ThCr2Si2-type Ni2KSe2 [I4/mmm]
functional: LAK
calculated electronic band gap: 0.0 eV
experiment: band gap = 0 eV (metallic, no gap)

Na3Ag2F5 [Immm], +2% uniaxial strain along [001]
functional: GGA-PBE
volume per atom: 14 A^3/atom